DFT results

Crystal & Space group & Case & Functional & Remark & Highest Γ-point phonon frequency [cm⁻¹] & experimental value \\
\hline
YTaN2O & Pmc21 & - & DFT (r2SCAN) & without LO-TO splitting & 932 & - \\
Al$_4$RhTi & #65 & - & DFT-PBEsol & without LO-TO splitting & 410 & - \\
ZrSn2S3Se3 & P3m1 & +1.5% uniaxial strain along [11-20], other dimensions held & PET-MAD-S 1.6+D3(BJ) (machine-learned potential) & without LO-TO splitting & 330 & - \\
Ga$_4$Sb$_3$As & #160 & - & DFT-PBEsol & without LO-TO splitting & 247 & - \\
zincblende SiGe & - & - & DFT-PBEsol & without LO-TO splitting & 410 & Si0.5Ge0.5 (diamond-type random alloy, Fd-3m): highest zone-centre phonon = 490 cm⁻¹ (film, 300 K, Raman scattering) \\
fergusonite lanthanum niobate & #15 & +1% isotropic strain within the (010) plane & DFT-PBEsol & without LO-TO splitting & 778 & unstrained LaNbO4 (monoclinic fergusonite, C2/c): highest zone-centre phonon = 803.4 cm⁻¹ (powder, 300 K, Raman spectroscopy) \\
VGe & #198 & lattice parameters set to RuGe values & HISS & without LO-TO splitting & 347 & - \\
InHg$_2$CuSe$_4$ & #121 & - & PET-OMat-S (machine-learned potential) & without LO-TO splitting & 184 & - \\
MgCaScIn & F-43m & - & DFT-PBEsol & without LO-TO splitting & 229 & - \\
RbMg$_4$SbBi$_2$ & #123 & - & r²SCAN+D3(BJ)-ATM & without LO-TO splitting & 272 & - \\
Sr$_2$SI$_2$ & #166 & - & optB86b-vdW & without LO-TO splitting & 218 & - \\
Al$_3$Fe$_2$Ca & #123 & lattice parameters set to CaRu$_2$Al$_3$ values & HISS & without LO-TO splitting & 318 & - \\
CdPb$_4$STe$_4$ & #166 & P = 8 GPa & CHGNet 0.3.0 (machine-learned potential) & without LO-TO splitting & 192 & - \\
Mn3Mg2STe4 & R3m & - & DFT (r2SCAN) & not the ground state; without LO-TO splitting & 361 & - \\
Cs$_{2}$ZnF$_{4}$ & I4/mmm & - & DFT-PBEsol & without LO-TO splitting & 377 & - \\
InCuNi$_2$ & #123 & - & hybrid DFT (HSE06) & without LO-TO splitting & 236 & - \\
GaInAg$_2$Se$_2$Te$_2$ & #5 & +1% isotropic strain within the (001) plane & DFT (r2SCAN) & without LO-TO splitting & 217 & - \\
Ni$_4$Pt & #87 & -3% [110] uniaxial strain & SevenNet-0 (machine-learned potential) & without LO-TO splitting & 243 & - \\
zinc sulfide & #160 & - & PET-OMAD-S (machine-learned potential) & without LO-TO splitting & 336 & ZnS (F-43m): highest zone-centre phonon = 277 cm⁻¹ (Raman scattering at room temperature) \\
GaIn$_5$As$_6$ & #115 & - & DFT-PBEsol & without LO-TO splitting & 241 & - \\
Si$_5$C$_3$Ge$_2$ & #119 & -1.6% isotropic strain within the (001) plane & PET-OMAD-S (machine-learned potential) & without LO-TO splitting & 748 & - \\
LaPtZn & P-6m2 & - & DFT-PBEsol & without LO-TO splitting & 199 & - \\
V6Ga2C & Immm & - & DFT (r2SCAN) & without LO-TO splitting & 736 & - \\
TiSi2-type Al$_2$Ru & - & -1% isotropic strain within the (001) plane & DFT-PBEsol & without LO-TO splitting & 474 & - \\